{"compound": "CaTl3F", "space_group": "P4/nmm", "method": "r2SCAN+rVV10", "volume [Å³/atom]": 24.1}
{"compound": "PdRaH2", "space_group": "P3121", "method": "r2SCAN", "volume [Å³/atom]": 17.6}
{"compound": "CuVP", "space_group": "Pnma", "method": "r2SCAN", "volume [Å³/atom]": 12.8}
{"compound": "Sr2ZnTeO6", "space_group": "I4/m", "method": "HSE06", "volume [Å³/atom]": 12.6}
{"compound": "Ca3Sn4Te7", "space_group": "R3", "method": "r2SCAN+rVV10", "volume [Å³/atom]": 32.2}
{"compound": "ThGeSe", "space_group": "I4/mmm", "method": "r2SCAN+rVV10", "volume [Å³/atom]": 24.0}
{"compound": "KN2O5F", "space_group": "Amm2", "method": "r2SCAN", "volume [Å³/atom]": 15.3}
{"compound": "La3CuSnS7", "space_group": "P63", "method": "r2SCAN", "volume [Å³/atom]": 24.3}
{"compound": "Al3Ga2Sc", "space_group": "P4/mmm", "method": "r2SCAN", "volume [Å³/atom]": 16.7}
{"compound": "Pd2Sr2SiP", "space_group": "P-6m2", "method": "r2SCAN", "volume [Å³/atom]": 22.9}
{"compound": "Hf2CoCuSn2", "space_group": "P-4m2", "method": "r2SCAN", "volume [Å³/atom]": 18.9}
{"compound": "BeIrCoSi", "space_group": "F-43m", "method": "r2SCAN", "volume [Å³/atom]": 10.8}
{"compound": "Ta7Cs8SbF48", "space_group": "R-3", "method": "r2SCAN", "volume [Å³/atom]": 18.1}
{"compound": "HgNa2O2", "space_group": "I4/mmm", "method": "r2SCAN+rVV10", "volume [Å³/atom]": 14.9, "observed": "volume 15.49 Å³/atom (diffraction)"}
{"compound": "BaN2", "space_group": "C2/c", "method": "r2SCAN+rVV10", "volume [Å³/atom]": 18.1, "observed": "volume 18.39 Å³/atom (295 K, diffraction)"}
{"compound": "Pb3TlS4", "space_group": "Fm-3m", "method": "r2SCAN", "volume [Å³/atom]": 26.4}
{"compound": "Li3MgPd2Si2", "space_group": "R3m", "method": "PBEsol", "volume [Å³/atom]": 13.4}
{"compound": "ordered KGa0.5Al0.5Te2", "space_group": "I-42m", "method": "r2SCAN+rVV10", "volume [Å³/atom]": 31.6}
{"compound": "Ru3Zr3SiP2", "space_group": "P-62m", "method": "r2SCAN", "volume [Å³/atom]": 15.4}
{"compound": "Ir9Tm2B6", "space_group": "P6/mmm", "method": "r2SCAN", "volume [Å³/atom]": 13.7}
{"compound": "InTa5Ti2", "space_group": "P4/mmm", "method": "PBEsol", "volume [Å³/atom]": 17.7}
{"compound": "GaRh2Li", "space_group": "Fm-3m", "method": "r2SCAN", "volume [Å³/atom]": 12.8}
{"compound": "Al2Rh2Ba", "space_group": "I4/mmm", "method": "PBE", "volume [Å³/atom]": 21.3}
{"compound": "AuPdNb3", "space_group": "I4mm", "method": "r2SCAN", "volume [Å³/atom]": 17.2}
{"compound": "AuOsLu2", "space_group": "Fm-3m", "method": "PBEsol", "volume [Å³/atom]": 19.2}
{"compound": "Ir3Zr5H", "space_group": "P63/mcm", "method": "r2SCAN", "volume [Å³/atom]": 17.2}
{"compound": "ordered MnSe0.8S0.2", "space_group": "R-3m", "method": "r2SCAN+rVV10", "volume [Å³/atom]": 19.1}
{"compound": "MgRbSF", "space_group": "P3m1", "method": "r2SCAN", "volume [Å³/atom]": 23.5}
{"compound": "Rh7Ti9", "space_group": "Cm", "method": "r2SCAN", "volume [Å³/atom]": 15.3}
{"compound": "KGeAs", "space_group": "R3m", "method": "r2SCAN", "volume [Å³/atom]": 27.4}
{"compound": "Th3TlC", "space_group": "Pm-3m", "method": "r2SCAN", "volume [Å³/atom]": 26.4}
{"compound": "CuNiBa2", "space_group": "P63/mmc", "method": "r2SCAN", "volume [Å³/atom]": 34.3}